Simulation summary

cubic perovskite BZO
functional: GW (G₀W₀@PBE)
computed band gap Eg: 4.49 eV
measured: band gap 4.93 eV (powder, diffuse reflectance)